Calculated properties

[r2SCAN+rVV10] monoclinic TlHg₃O₂F₃ (C2): magnetic moment = 0.00 μB per atom
[r2SCAN] orthorhombic Li₃PdF₅ (Cmcm): volume = 10.4 Å³ per atom
[a Pourbaix diagram (r2SCAN, with tabulated energies of ions and oxides)] rhombohedral KPd₂Te₃ (R3̄m): largest share of its atoms other than O and H that dissolve or leave as gas at pH 7 from −0.7 to 0.7 V = 60 %, volume of the solids with oxygen that it turns into where it is least stable at pH 7 from −0.7 to 0.7 V, over its own = 0.0, largest driving force to decompose in water at pH 7 from −0.7 to 0.7 V = 0.46 eV per atom
[PBE] cubic Rb₃VS₄ (I4̄3m): volume = 32.7 Å³ per atom; vs measured: Rb3VS4 (Pnma): volume 29.94 Å³/atom (153 K, diffraction)
[r2SCAN+rVV10] tetragonal Hg₂TeI₂ (P4₁2₁2): volume = 37.5 Å³ per atom
[r2SCAN+rVV10] BaNi3ZnSi4 (Cmcm), no spin: volume = 15.4 Å³ per atom
[r2SCAN+U] tetragonal LiCoMnF₆ (P4₂nm): lead of parallel spins over the best other order = -18 meV per magnetic atom
[PBE] tetragonal ScVIr₂ (I4/mmm): density = 12.86 g/cm³, energy above competing phases = 234 meV/atom, cohesive energy = 6.58 eV/atom, states at Fermi level = 1.06 per eV per atom